Calculated properties

* Si₇C₃ (R3m, no. 160), (0001) biaxial strain, ε = +1.5%: AM05 D(E) averaged from about 0.2 eV below to about 0.2 eV above EF 0.189 states/eV per atom
* double perovskite Ba₂CoMoO₆: MS2 D(E) averaged from about 0.2 eV below to about 0.2 eV above EF 0.470 states/eV per atom, spin polarization ratio near the Fermi energy -99.88 %, maximum local spin moment 2.677 μ_B [lab value: ordered moment 2 μB (for Co, 4 K, neutron diffraction)]
* Sr2RuSnO6 (P4/mmm), at 5 GPa: r2SCAN+rVV10 D(E) averaged from about 0.2 eV below to about 0.2 eV above EF 0.186 states/eV per atom, spin polarization ratio near the Fermi energy -96.69 %, maximum local spin moment 1.438 μ_B
* Pb₂ZrNbO₆ (Fm3̄m, no. 225): DFT (PBEsol) D(E) averaged from about 0.2 eV below to about 0.2 eV above EF 0.375 states/eV per atom
* alpha-tin monoxide (P4/nmm, no. 129): DFT-LDA D(E) averaged from about 0.2 eV below to about 0.2 eV above EF 0.075 states/eV per atom
* InTaO₂ (R3̄m, no. 166): DFT (PBE) (remark: doubtful: it relaxed to a cell whose proportions differ from the given one's by over 8%) D(E) averaged from about 0.2 eV below to about 0.2 eV above EF 0.552 states/eV per atom, mean magnitude of the group velocity on the Fermi surface 5.131 10⁵ m/s
* Sr2Ti2Sb2OF2 (I4/mmm), on the lattice of Sr2Ti2As2OF2: r2SCAN meta-GGA D(E) averaged from about 0.2 eV below to about 0.2 eV above EF 0.382 states/eV per atom
* Fe₄Co₃ (R3, no. 146), P = 10 GPa: DFT (PBEsol) D(E) averaged from about 0.2 eV below to about 0.2 eV above EF 1.583 states/eV per atom, spin polarization ratio near the Fermi energy 6.93 %, maximum local spin moment 1.229 μ_B
* FePt₂Ni₄ (R3̄m, no. 166), (0001) biaxial strain, ε = -1.6%: DFT (PBE) D(E) averaged from about 0.2 eV below to about 0.2 eV above EF 1.332 states/eV per atom, spin polarization ratio near the Fermi energy -71.81 %, maximum local spin moment 2.867 μ_B, strain energy 8.819 meV/atom, direction-averaged in-plane stress σip (positive for tension) -7.309 GPa
* TaNb₄C₅ (R3̄m, no. 166), +2.25% shear deformation between [112̄0] and [0001]: DFT (PBE) D(E) averaged from about 0.2 eV below to about 0.2 eV above EF 0.385 states/eV per atom, strain energy 4.341 meV/atom, shearing stress 5.450 GPa
* PtNi₃Si₄ (Pm, no. 6), P = 2.5 GPa: DFT-LDA D(E) averaged from about 0.2 eV below to about 0.2 eV above EF 0.263 states/eV per atom
* anti-NiAs-type niobium nitride: r2SCAN+rVV10 D(E) averaged from about 0.2 eV below to about 0.2 eV above EF 0.173 states/eV per atom, mean magnitude of the group velocity on the Fermi surface 4.873 10⁵ m/s
* Ti₄O₅ (I4/m, no. 87), P = 12 GPa: GFN1-xTB (tight binding) D(E) averaged from about 0.2 eV below to about 0.2 eV above EF 1.618 states/eV per atom
* NiO (nickel oxide) (P4₂/mmc, no. 131), at the lattice parameters of PdO: revPBE D(E) averaged from about 0.2 eV below to about 0.2 eV above EF 0.676 states/eV per atom, mean magnitude of the group velocity on the Fermi surface 1.959 10⁵ m/s, spin polarization ratio near the Fermi energy -10.66 %, maximum local spin moment 0.344 μ_B [lab value: unstrained NiO (Fm-3m): ordered moment 1.93 μB (for Ni)]
* Nb3Sn (P63/mmc): DFT (PBEsol) D(E) averaged from about 0.2 eV below to about 0.2 eV above EF 1.214 states/eV per atom
* VB (vanadium monoboride) (Fm3̄m, no. 225): DFT (PBE) D(E) averaged from about 0.2 eV below to about 0.2 eV above EF 0.271 states/eV per atom, mean magnitude of the group velocity on the Fermi surface 4.238 10⁵ m/s, Hill shear modulus 142.8 GPa, Young's modulus (Voigt–Reuss–Hill average) 355.8 GPa, elastic stiffness c11 547.2 GPa, elastic stiffness c12 75.74 GPa
* ZrS (P4/nmm): r2SCAN meta-GGA D(E) averaged from about 0.2 eV below to about 0.2 eV above EF 0.620 states/eV per atom, mean magnitude of the group velocity on the Fermi surface 5.106 10⁵ m/s
* BaPb₂Sb₂ (Cmc2₁, no. 36): DFT (PBEsol) (remark: doubtful) D(E) averaged from about 0.2 eV below to about 0.2 eV above EF 0.242 states/eV per atom
* Li₂LaAl (Fm3̄m, no. 225): WC D(E) averaged from about 0.2 eV below to about 0.2 eV above EF 0.328 states/eV per atom
* V3Mn3Sn2 (Pm), -2% uniaxial strain along [010]: DFT (PBE) (remark: doubtful) D(E) averaged from about 0.2 eV below to about 0.2 eV above EF 0.695 states/eV per atom, spin polarization ratio near the Fermi energy 11.32 %, maximum local spin moment 2.239 μ_B
* Re₂S₃Te (P3m1, no. 156): PBE+D3(BJ) D(E) averaged from about 0.2 eV below to about 0.2 eV above EF 0.685 states/eV per atom, spin polarization ratio near the Fermi energy 19.58 %, maximum local spin moment 0.470 μ_B
* InAlSe3 (P63/mmc): revPBE+D3(BJ) (remark: doubtful) D(E) averaged from about 0.2 eV below to about 0.2 eV above EF 0.011 states/eV per atom
* TiVTe₄, 2D sheet: DFT (PBEsol) D(E) averaged from about 0.2 eV below to about 0.2 eV above EF 0.596 states/eV per atom, spin polarization ratio near the Fermi energy 28.49 %, maximum local spin moment 1.076 μ_B
* LiPt2Sn (P63/mmc), -0.75% biaxial strain in the (0001) plane: SCAN (remark: doubtful) D(E) averaged from about 0.2 eV below to about 0.2 eV above EF 0.366 states/eV per atom
* β-tin-type indium antimonide (I4̄m2, no. 119), (001) biaxial strain, ε = +1%: DFT (PBEsol) D(E) averaged from about 0.2 eV below to about 0.2 eV above EF 0.412 states/eV per atom, mean magnitude of the group velocity on the Fermi surface 12.12 10⁵ m/s, strain energy 1.864 meV/atom, direction-averaged in-plane stress σip (positive for tension) 0.990 GPa
* MoOSe (P4/nmm, no. 129): LDA (VWN) D(E) averaged from about 0.2 eV below to about 0.2 eV above EF 0.569 states/eV per atom
* Co₃Ni₄Cu₃ (P3m1, no. 156), (0001) biaxial strain, ε = -3%: vdW-DF D(E) averaged from about 0.2 eV below to about 0.2 eV above EF 0.882 states/eV per atom, spin polarization ratio near the Fermi energy -56.94 %, maximum local spin moment 1.580 μ_B
* Ag2F3 (R-3c): revPBE D(E) averaged from about 0.2 eV below to about 0.2 eV above EF 1.081 states/eV per atom
* Nb₂SSe₃ (P3m1, no. 156): PBE+D3(BJ) D(E) averaged from about 0.2 eV below to about 0.2 eV above EF 0.867 states/eV per atom
* Ga₄As₃Bi (Pmm2, no. 25): DFT (PBEsol) (remark: doubtful) D(E) averaged from about 0.2 eV below to about 0.2 eV above EF 0.024 states/eV per atom
* AgCuPdSn (F4̄3m, no. 216), at the lattice parameters of AgCuNiSn: DFT-LDA D(E) averaged from about 0.2 eV below to about 0.2 eV above EF 0.285 states/eV per atom, mean magnitude of the group velocity on the Fermi surface 11.40 10⁵ m/s
* Mo2SeTe3, sheet, +3% biaxial strain in its plane: DFT-LDA D(E) averaged from about 0.2 eV below to about 0.2 eV above EF 0.294 states/eV per atom, strain energy 20.70 meV/atom, average in-plane stress σ2D (+ tensile, − compressive) 6.032 N/m